Calculated properties

- In₃GaTeSe₂S (Cm, monoclinic), Cm order with 50% unlike pairs: HSE06+D3 density 5.125 g/cm³, mean distance to the nearest neighbour 2.529 Å, lattice constant a 13.80 Å, lattice constant b 8.004 Å, lattice constant c 9.754 Å, β of the conventional cell 118.3 °
- CoPd3Ge2Si2 (P4mm): PBEsol density 8.632 g/cm³, mean distance to the nearest neighbour 2.413 Å, lattice constant a 3.322 Å, lattice constant c 10.11 Å, mean distance from the Co site to its 10 nearest neighbours 2.608 Å
- SrAl₂TiO₆ (R32, rhombohedral): r²SCAN density 4.707 g/cm³, mean distance to the nearest neighbour 1.909 Å, lattice constant a 5.193 Å, lattice constant c 12.94 Å, mean distance from the Ti site to its 3 nearest neighbours 1.911 Å
- BiNbO4 (I41/a): HSE06 density 7.587 g/cm³, mean distance to the nearest neighbour 1.955 Å, lattice constant a 5.311 Å, lattice constant c 11.35 Å, mean distance from the Nb site to its 4 nearest neighbours 1.859 Å [measured: BiNbO4 (phase not stated): density = 7.297 g/cm³ (from XRD lattice parameters)]
- FeB₂ (P6/mmm, hexagonal): PBEsol density 6.079 g/cm³, mean distance to the nearest neighbour 1.900 Å, lattice constant a 3.034 Å, lattice constant c 2.655 Å, mean distance from the Fe site to its 12 nearest neighbours 2.198 Å [measured: a = 3.045, c = 3.035 Å (diffraction)]
- Co₂NiO₃ (P3̄m1, trigonal): PBEsol (remark: not the ground state) density 7.111 g/cm³, mean distance to the nearest neighbour 2.060 Å, lattice constant a 2.815 Å, lattice constant c 7.641 Å, mean distance from the Co site to its 6 nearest neighbours 2.074 Å
- CdHg₃S₄ (P4̄3m, cubic), +3% biaxial strain in the (110) plane: r²SCAN density 6.544 g/cm³, mean distance to the nearest neighbour 2.582 Å, shortest distance from Hg to its first shell of neighbours 2.591 Å, longest distance from Hg to its first shell of neighbours 2.605 Å, strain normal to the (110) plane -3.073 %
- P₂O₅ (P6₃/mmc, hexagonal): HSE06+D3 density 2.256 g/cm³, mean distance to the nearest neighbour 1.453 Å, lattice constant a 5.287 Å, lattice constant c 8.632 Å, mean distance from the P site to its first shell of neighbours 1.454 Å [measured: P2O5 (M (rhombohedral), R3c): density = 2.291 g/cm³ (300 K, pycnometry)]